DFT results

## CoGaSn (C2/m, No. 12)
r2SCAN results
calculated energy band gap: 0.00 eV

## CsFeIrO6 (P312, No. 149)
HSE06 results
calculated energy band gap: 0.77 eV

## Tl2Ag5F12 (P-1, No. 2)
HSE06 results
calculated energy band gap: 1.80 eV

## Ga4SnSe7 (Pmn21)
r2SCAN+rVV10 results
calculated energy band gap: 2.14 eV
lab value: Ga4SnSe7 (monoclinic, Pc): band gap 2.55 eV (single crystal)

## NaH3F4 (R-3c, No. 167)
HSE06 results
calculated energy band gap: 9.61 eV

## KLiCdS2 (P3m1)
HSE06 results
calculated energy band gap: 2.70 eV

## K2PuO2F4 (C2/m)
HSE06 results
calculated energy band gap: 3.94 eV

## BaSc(AsO4)2 (C2/m)
r2SCAN results
calculated energy band gap: 1.23 eV

## MgV4O8 (Pm, No. 6)
HSE06 results
calculated energy band gap: 1.43 eV

## Rb2PaOs3O12 (C2, No. 5)
HSE06 results
calculated energy band gap: 0.63 eV

## KCaPSe4 (P2_1/m, No. 11)
HSE06 results
calculated energy band gap: 2.46 eV

## PbSnAt4 (P2/m, No. 10)
HSE06 results
calculated energy band gap: 1.77 eV

## TeSeBr (Cmcm)
HSE06 results
calculated energy band gap: 0.00 eV

## SrZrTeO6 (P-31c, No. 163)
GW (G0W0 from r2SCAN) results
calculated energy band gap: 5.72 eV

## Li2PbMnBr6 (R3)
r2SCAN+U+rVV10 results
calculated energy band gap: 3.73 eV

## Na2ThSnSe4 (P2/m, No. 10)
HSE06 results
calculated energy band gap: 1.54 eV

## CrAsO4 (Cmmm, No. 65)
HSE06 results
calculated energy band gap: 3.08 eV

## ordered Ba2Sb0.5P0.5 (P4/mmm, No. 123)
r2SCAN+rVV10 results
calculated energy band gap: 0.00 eV

## Y2Fe2RhIr2B4 (Fmmm, No. 69)
r2SCAN results
calculated energy band gap: 0.00 eV

## Zn3BeS4 (P-43m, No. 215)
HSE06 results
calculated energy band gap: 4.02 eV

## Ca2YScSe4 (P2/m)
HSE06 results
calculated energy band gap: 0.00 eV

## Er5C2Br9 (P2_1/c, No. 14)
HSE06 results
remark: 4f levels left out
calculated energy band gap: 1.45 eV

## ordered Ba0.75Ca0.25Se (P4/mmm, No. 123)
HSE06 results
calculated energy band gap: 2.71 eV

## KMnScTe3 (Cmcm, No. 63)
HSE06 results
calculated energy band gap: 1.85 eV

## SrNbO2N (P4mm, No. 99)
r2SCAN results
calculated energy band gap: 2.02 eV
lab value: SrNbO2N (alloy, I4/mcm): band gap 1.9 eV (optical absorption edge)

## PuMo2Si2C (P4/mmm, No. 123)
r2SCAN results
calculated energy band gap: 0.00 eV

## NiIr3B3 (R-3, No. 148)
r2SCAN results
calculated energy band gap: 0.00 eV

## NaZn4P3 (R-3m, No. 166)
HSE06 results
calculated energy band gap: 1.17 eV

## CaLa3VO8 (Cmcm, No. 63)
HSE06 results
calculated energy band gap: 3.95 eV

## LaCuZnFeO6 (Pc, No. 7)
HSE06 results
calculated energy band gap: 1.18 eV

## W2Mo (I4/mmm, No. 139)
r2SCAN results
calculated energy band gap: 0.00 eV

## Na2CaCeF8 (I-4m2)
HSE06 results
calculated energy band gap: 4.73 eV